Simulation summary

According to r²SCAN, Li₃Nb₄O₁₂ in P1, No. 1 has a V/N of 11.3 Å3/atom. At the r²SCAN level, Cu2ZnGeSeS3 in Cm shows a V/N of 19.3 Å3/atom. According to r²SCAN, BaNb₂O₆ in Pmma, No. 51 has a V/N of 14.1 Å3/atom. Measurements on BaNb2O6 (P21/c) find a volume of 13.86 Å³/atom (diffraction). At the r²SCAN+rVV10 level, Pb3SnTe4 in R-3m shows a V/N of 33.6 Å3/atom.